DFT results

Q: What does SevenNet-l3i5 (machine-learned potential) give for rhombohedral PbZrO3 in R3m?
A: The volume is 15 A^3/atom.
In the lab, PbZrO3 (Pbam) shows a volume of 14.25 Å³/atom (300 K, diffraction).

Q: What does DFT (PBEsol) give for tausonite (strontium titanate) (-1% biaxial strain in the (111) plane)?
A: The volume is 12 A^3/atom.
In the lab, unstrained SrTiO3 (Pm-3m) shows a volume of 11.91 Å³/atom (diffraction).

Task: estimate the DFT (PBE) result for orthorhombic Mg3S2Se in #71.
Answer: volume 19 A^3/atom

Q: What does PET-MAD-S 1.6 (machine-learned potential) give for hexagonal ScYO3 in #194?
A: The volume is 14 A^3/atom.

Q: What does Tersoff (force field) give for Ge5Si3 in P3m1 (-1% uniaxial strain along [11-20])?
A: The volume is 21 A^3/atom.

Task: estimate the DFT (PBE) result for rhombohedral CoHfO3 in #161.
Answer: volume 12 A^3/atom

Task: estimate the DFT-LDA result for monoclinic ZrSnSe4 in #12 (+2% uniaxial strain along [001]).
Answer: volume 24 A^3/atom

Q: What does GFN1-xTB (tight binding) give for monoclinic SnGe6Si in #8 (+1.5% biaxial strain in the (001) plane)?
A: The volume is 25 A^3/atom.

Q: What does DFT (PBEsol) give for rhombohedral Tl3SbTe3 in #160 (remark: doubtful)?
A: The volume is 33 A^3/atom.

Q: What does DFT (PBE) give for orthorhombic ZrPdSi2 in #31?
A: The volume is 16 A^3/atom.

Task: estimate the DFT (PBE) result for hcp cobalt in #194 (+0.8% biaxial strain in the (0001) plane).
Answer: volume 11 A^3/atom
Experiment gives unstrained Co (P63/mmc) a volume of 11.07 Å³/atom (diffraction).

Task: estimate the PET-OMat-S (machine-learned potential) result for rhombohedral ScGaN2 in #166.
Answer: volume 11 A^3/atom

Q: What does SevenNet-l3i5 (machine-learned potential) give for tetragonal ZrNbN2 in #123?
A: The volume is 12 A^3/atom.

Q: What does DFT (PBEsol) give for monoclinic In6Sn in #12 (+0.75% biaxial strain in the (001) plane)?
A: The volume is 26 A^3/atom.

Q: What does rev-vdW-DF2 give for alpha-GeSe in Pnma?
A: The volume is 23 A^3/atom.
Experiment gives it a volume of 22.57 Å³/atom (diffraction).

Q: What does MACE-MPA-0 (machine-learned potential) give for monoclinic CaLa2SnO6 in #14?
A: The volume is 15 A^3/atom.